DFT results

crystal, symmetry, case, observed, theory, remark, result
B2 W₀.₅Mo₀.₅, -, -, -, r2SCAN, -, atomic volume 15.8 Å³ per atom
Nb1 O10 Ta2 V1, Pm, (001) in-plane biaxial strain of -1.6%, -, r2SCAN, -, atomic volume 13.2 Å³ per atom
Mg2 Pb1 Te4 Zn1, R3m, -, -, LDA, -, atomic volume 34.1 Å³ per atom
Ag1 Bi1 I4, Imma, strained +1.5% in shear between [100] and [001], -, vdW-DF, doubtful, electron band mass 0.45 m_e
B2 O6 Pb1 Si1, R-3, -, -, MACE-MPA-0 (machine-learned potential), -, atomic volume 10.6 Å³ per atom
Fe1 Ni6 Pt1, Pmm2, -, -, PBE, doubtful: it includes the strain energy of another functional's geometry, ΔHf -0.04 eV/atom
N3 Nb1 Ta1 Ti1, C2, -, -, PET-MAD-S 1.6 (machine-learned potential), -, atomic volume 10.3 Å³ per atom
ordered Ge₀.₇Si₀.₃, Imm2, -, -, GFN1-xTB (tight binding), -, lowest zone-centre optic mode frequency (negative when imaginary) 58.21 cm^-1
alpha-W₂C, P-3m1, -, -, PW91, -, electronic density of states near the Fermi level (within about 0.2 eV) 0.474 states/eV per atom; mean magnitude of the group velocity on the Fermi surface 6.789 10⁵ m/s
α-cristobalite GeO₂, P4₁2₁2, -, "GeO2 (rutile, P42/mnm): highest zone-centre phonon 870 cm⁻¹ (single crystal, B2g, Raman)", PBEsol, without LO-TO splitting, maximum zone-center phonon frequency (no LO-TO splitting) 908 cm^-1
Bi1 Li1 Pb1, F-43m, -, -, r2SCAN, -, atomic volume 33.5 Å³ per atom
CdZn3S3Se, P3m1, on the lattice of MgZn3S3Se, -, PBEsol, -, computed minimum direct band gap 1.484 eV
Ge1 N2 O1 Si1, Cc, "uniaxial [100] strain of +2%, laterally clamped", -, PET-MAD-S 1.6+D3(BJ) (machine-learned potential), -, "E(ε) − E(0) 3.530 meV per atom; uniaxial stress (+ tensile, − compressive) 4.509 GPa"
O6 Pb2 Ru1 Sb1, P4/mmm, under 4 GPa pressure, -, optB88-vdW, -, electronic density of states near the Fermi level (within about 0.2 eV) 0.351 states/eV per atom
Ta7 Ti1, P2/m, -, -, EAM (force field), -, lowest zone-centre optic mode frequency (negative when imaginary) 51.53 cm^-1
ordered Ta₀.₅Nb₁.₅VC₃, C2/m, -0.8% uniaxial strain parallel to [010], -, PBEsol, -, lattice constant a 10.21 Å; cell parameter along the b axis 3.059 Å; c 8.707 Å; mass per unit volume 8.546 g cm⁻³; avg. NN distance rNN 2.133 Å; d_min(Nb–first shell) 2.175 Å
Mo1 S2, -, ultrathin sheet, -, non-SCC DFTB+LJ (tight binding), -, computed E_gap 1.27 eV
In2GeSiO7, Cm, "+2% biaxial strain in the (010) plane, other dimensions held", -, PBEsol, -, avg. NN distance rNN 1.777 Å; d_min(O–first shell) 1.623 Å; longest O bond length in the first coordination shell 1.772 Å
diamond (C), -, (001) in-plane biaxial strain of -0.5%, "C (diamond, Fd-3m): band gap 5.45 eV (undoped)", GW (G0W0 from PBE), -, computed E_gap 5.53 eV
As2 O6 Pd1, P-31m, constrained to the NiAs₂O₆ lattice, -, PBEsol, -, electronic density of states near the Fermi level (within about 0.2 eV) 0.405 states/eV per atom; Voigt–Reuss–Hill shear modulus 45.48 GPa; E_VRH 128.6 GPa; elastic stiffness c11 418.9 GPa; elastic stiffness c12 253.7 GPa; elastic stiffness c13 171.5 GPa
ordered Ba₀.₅Ca₀.₅Sb₂, Pm, (100) in-plane biaxial strain of -1%, -, PET-OMAD-S (machine-learned potential), -, E(ε) − E(0) 1.230 meV per atom; average in-plane stress (tensile positive) -0.615 GPa
Ba3 O9 Sn1 Ti2, P4/mmm, -, -, PBE0+D3(BJ)-ATM, -, computed E_gap 3.93 eV
ordered W₀.₅Mo₀.₅Te₂, P-6m2, -, -, rev-vdW-DF2, -, lattice constant a 3.535 Å; c 14.09 Å; mass per unit volume 8.607 g cm⁻³; avg. NN distance rNN 2.734 Å; d_min(Te–first shell) 2.731 Å; longest Te bond length in the first coordination shell 2.737 Å
Si7 Sn5, P3m1, (10-10) in-plane biaxial strain of +1.6%, -, LDA, -, atomic volume 25.2 Å³ per atom
CsCl-type KI, -, (110) in-plane biaxial strain of +2.4%, "unstrained KI (rocksalt, Fm-3m): band gap 6.3 eV (80 K, direct, Γ15(3/2)-Γ1 interband threshold, optical absorption)", HSE06@PBE, -, computed minimum direct band gap 4.550 eV
Li1 O3 Ta1, R3c, under 12 GPa pressure, Li1 O3 Ta1 (R3c) at ambient pressure: volume 10.56 Å³/atom (diffraction), PET-OMat-S (machine-learned potential), -, atomic volume 10.0 Å³ per atom
Al2 B1 Ga1 N4, Fmm2, -, -, PBEsol, doubtful, reciprocal of the direction-averaged inverse hole effective mass 0.561 m_e
Pd4Ni2Si3, Amm2, -, -, LDA, -, electronic density of states near the Fermi level (within about 0.2 eV) 0.227 states/eV per atom
Cd1 Cl2, -, "ultrathin sheet, strained +2% along both in-plane axes", -, r2SCAN, -, E_vac − E_CBM 3.83 eV
B1 Ga1 N2, Pmm2, under 3 GPa pressure, -, r2SCAN+rVV10, -, lattice constant a 2.764 Å; cell parameter along the b axis 5.991 Å; c 5.053 Å; mass per unit volume 4.308 g cm⁻³; avg. NN distance rNN 1.537 Å; d_min(N–first shell) 1.399 Å
Cu1 Ga1 O2, Cmc2₁, -, Cu1 Ga1 O2 (R-3m): density 6.034 g/cm³ (X-ray), rev-vdW-DF2, -, lattice constant a 3.225 Å; cell parameter along the b axis 5.587 Å; c 10.76 Å; mass per unit volume 5.661 g cm⁻³; avg. NN distance rNN 1.908 Å; d_min(O–first shell) 1.834 Å
O2 Si1, I4₁/amd, -, -, PBE+D3(BJ), -, relative total energy (P6222 phase taken as zero) 144.9 meV per atom